Computed values

AsGa3InN3 (No. 156) by HSE => density of states within about 0.2 eV of the Fermi level 0.104 states/eV per atom
Ge4SiSn3 (No. 38) by rev-vdW-DF2 => volume 28.4 Å³/atom
Bi2HfO6Sr (No. 146), at 3 GPa by HSE => calculated smallest direct gap 4.292 eV
FeNiPt2 (No. 123), -2.25% uniaxial strain along [001] by HSE => density of states within about 0.2 eV of the Fermi level 0.258 states/eV per atom, spin polarisation near the Fermi level -42.90 %, largest spin moment on one atom 3.747 μB, energy relative to the unstrained cell 4.629 meV/atom, uniaxial stress, positive in tension -4.708 GPa
hexagonal diamond Si (No. 194), +2% biaxial strain in the (11-20) plane by DFT-LDA => lowest optical phonon at the zone centre (negative if imaginary) 102.5 cm⁻¹
CaMg5P4 (P-3m1), +2.4% biaxial strain in the (0001) plane by SevenNet-l3i5+D3(BJ) (machine-learned potential) (remark: without LO-TO splitting) => top optical phonon 298 cm-1
GeSi3Sn6 (No. 160) by GFN1-xTB (tight binding) => lowest optical phonon at the zone centre (negative if imaginary) 17.77 cm⁻¹
FeOPdTe (No. 129), at 3 GPa by r²SCAN (remark: doubtful: this method may have relaxed the cell to another structure than the given one) => volume 16.6 Å³/atom
YbNi2Si2 (I4/mmm) by r²SCAN+rVV10 (remark: doubtful: it includes the strain energy of another functional's geometry) => energy of formation -0.79 eV/atom
CoLi2O2S2Sr2 (No. 139), +1.5% uniaxial strain along [001] by r²SCAN => volume 16.3 Å³/atom
AgNi2Y3 (No. 123) by PET-OMat-S (machine-learned potential) => lowest optical phonon at the zone centre (negative if imaginary) 54.10 cm⁻¹
AlNb (No. 65) by DFT-LDA => energy of formation -0.30 eV/atom
hexagonal Ni3Sn by vdW-DF-cx => calculated band gap 0.00 eV; vs lab value: band gap 0 eV (metallic, no gap)
CsI3K2 (No. 164) by SCAN (remark: doubtful: it includes the strain energy of another functional's geometry) => energy of formation -1.83 eV/atom
rutile-type O2Zr (No. 136), at 8 GPa by HSE => calculated smallest direct gap 5.275 eV; vs lab value: O2Zr (monoclinic, P21/c) at ambient pressure: smallest direct gap 5.3 eV (electron energy loss spectroscopy)
Ag4O3 (No. 141), on the lattice of Cu4O3 by WC => density of states within about 0.4 eV of the Fermi level 0.394 states/eV per atom
CaScZn4 (No. 47), -1% biaxial strain in the (001) plane by vdW-DF2 => density of states within about 0.2 eV of the Fermi level 0.655 states/eV per atom, energy relative to the unstrained cell 1.385 meV/atom, mean in-plane stress, positive in tension -1.130 GPa
NbMo2 (Fmmm) by r²SCAN => transverse speed of sound in a polycrystal 3.214 km/s, elastic Debye temperature 422.2 K
GaLa2Te (No. 166) by GGA-PBEsol => elastic Debye temperature 196.3 K
Mg2P4SiSn (No. 82) by AK13 => calculated band gap 2.41 eV
Al4Ir5W (No. 123) by BEEF-vdW => energy of formation -0.80 eV/atom
CrC (Fm-3m) by DFT-LDA => volume 8.0 Å³/atom
Cl5CsGaK (No. 44) by GGA-PBEsol => volume 31.3 Å³/atom
V2GaC (P63/mmc), +3.6% uniaxial strain along [11-20] by r²SCAN+SOC => volume 12.0 Å³/atom
MgGaAlSeS2Te (P1), -0.8% biaxial strain in the (001) plane by r²SCAN => energy relative to the unstrained cell 0.481 meV/atom, mean in-plane stress, positive in tension -0.387 GPa
C6Hf2Ta3V (No. 156) by AM05 => density of states within about 0.4 eV of the Fermi level 0.312 states/eV per atom
SrTe (No. 194), at 6 GPa by r²SCAN+D3(BJ) => volume 32.9 Å³/atom
Hg2BeSeTe2 (Imm2), at 3 GPa by HSE => volume 27.0 Å³/atom
MgO2V (No. 12), +2% uniaxial strain along [100], other dimensions held by WC => calculated band gap 0.26 eV
Hf3Pb8Zr (No. 8) by PET-OMAD-S (machine-learned potential) => volume 24.6 Å³/atom
Al2Co3V (No. 123), +1.2% uniaxial strain along [001] by GGA-PBEsol => volume 11.5 Å³/atom
AuCaCuSi2 (No. 119) by GGA-PBEsol (remark: without LO-TO splitting) => top optical phonon 443 cm-1